DFT results

chalcopyrite As₂MgSn was studied in r²SCAN, where its r2SCAN high-frequency relative permittivity equals 9.64.
Within r²SCAN, Ag₂AsCuO₄ [P1] is found to have a r2SCAN high-frequency relative permittivity of 6.36.
Within r²SCAN, Zr2MoO4(PO4)2 [Pbcn] is found to have a r2SCAN high-frequency relative permittivity of 3.08.
O₁₁Ta₂W₂ [R3̄m] was studied in r²SCAN, where its r2SCAN high-frequency relative permittivity equals 4.02.
AgNbO₃ [C2/m] was studied in r²SCAN, where its r2SCAN high-frequency relative permittivity equals 5.21.
α-cristobalite O₂Si [P4₁2₁2] was studied in r²SCAN, where its r2SCAN high-frequency relative permittivity equals 2.20. In experiments on O2Si (P41212), the electronic permittivity is 2.21 (in the basal plane).
Within r²SCAN, kesterite Ag₂S₄SiZn is found to have a r2SCAN high-frequency relative permittivity of 5.88.
Within r²SCAN, ordered chalcopyrite P₂SnZn is found to have a r2SCAN high-frequency relative permittivity of 10.52. Experimentally, it has an electronic permittivity of 8.08 (chalcopyrite, 300 K).
Within r²SCAN, Tl2ZrTe3 [P21/m] is found to have a r2SCAN high-frequency relative permittivity of 15.30.
orthorhombic Ba₂O₄Si was studied in r²SCAN, where its r2SCAN high-frequency relative permittivity equals 3.35.
Within r²SCAN, O₁₂Sc₄Ti₃ [P1̄] is found to have a r2SCAN high-frequency relative permittivity of 5.32.
MgZn4Te5 [P3m1] was studied in r²SCAN, where its r2SCAN high-frequency relative permittivity equals 7.07.
Within r²SCAN, Sr3Cu2Sc2O5S2 [I4/mmm] is found to have a r2SCAN high-frequency relative permittivity of 5.08.
Within r²SCAN, GeLiTe₂ [P1̄] is found to have a r2SCAN high-frequency relative permittivity of 8.61.
Within r²SCAN, calcium ferrite-type In₂O₄Sr is found to have a r2SCAN high-frequency relative permittivity of 4.18.
MgO₅Sn₂ [Cmcm] was studied in r²SCAN, where its r2SCAN high-frequency relative permittivity equals 3.52.
AlHO₄Sr₃ [I4/mcm] was studied in r²SCAN, where its r2SCAN high-frequency relative permittivity equals 3.46.
O₁₅Pb₅Ti₃Zr₂ [Pmm2] was studied in r²SCAN, where its r2SCAN high-frequency relative permittivity equals 5.81.
Within r²SCAN, N₃PZn₂ [Cmc2₁] is found to have a r2SCAN high-frequency relative permittivity of 5.02.
Within r²SCAN, Ga2BiP [I-42d] is found to have a r2SCAN high-frequency relative permittivity of 17.33.
Within r²SCAN, PbCu2SiS4 [P3221] is found to have a r2SCAN high-frequency relative permittivity of 8.06.
BiMgO3 [R3] was studied in r²SCAN, where its r2SCAN high-frequency relative permittivity equals 5.11.
AlPSeZn [Pmn2₁] was studied in r²SCAN, where its r2SCAN high-frequency relative permittivity equals 6.82.
Within r²SCAN, O₅Te₂ [P2₁] is found to have a r2SCAN high-frequency relative permittivity of 4.34.
Cl₂CsKO₈ [R3̄m] was studied in r²SCAN, where its r2SCAN high-frequency relative permittivity equals 2.18.
Ca₂HgSe₄Zn [I4̄2m] was studied in r²SCAN, where its r2SCAN high-frequency relative permittivity equals 5.60.
Within r²SCAN, Mg3Al14O24 [Cm] is found to have a r2SCAN high-frequency relative permittivity of 2.93.
Within r²SCAN, AsCd₂P₃Si₂ [C2] is found to have a r2SCAN high-frequency relative permittivity of 10.01.
Within r²SCAN, ordered ZnTe₀.₅S₀.₅ [Cm] is found to have a r2SCAN high-frequency relative permittivity of 6.77.
Within r²SCAN, CaGa₂S₄ [Cccm] is found to have a r2SCAN high-frequency relative permittivity of 5.17.
Rb4HgSe3 [Cc] was studied in r²SCAN, where its r2SCAN high-frequency relative permittivity equals 3.92.
Within r²SCAN, Ca₂CdP₂ [Cmc2₁] is found to have a r2SCAN high-frequency relative permittivity of 8.31.